First-principles data

[DFT (PBEsol)] YScAu2O6 (P2/m) (remark: doubtful): mean electronic relative permittivity = 7.935, long-wavelength refractive index (mean over directions) = 2.817
[hybrid DFT (HSE06)] Fe2 Ir1 Ru1 Si4 Sr2 (C222) (remark: doubtful): largest spin moment on one atom = 2.471 μB
[HISS] SrTiO₃ (strontium titanate) (P2₁/m), -1.5% [001] uniaxial strain: computed band gap = 6.65 eV; vs observed: unstrained SrTiO3 (Pm-3m): band gap 3.2 eV (powder, photoelectrochemical photocurrent spectrum)
[hybrid DFT (HSE06)] Mo4 Nb1 V1 (P3̄m1): lowest optical phonon at the zone centre (negative if imaginary) = 195.9 cm⁻¹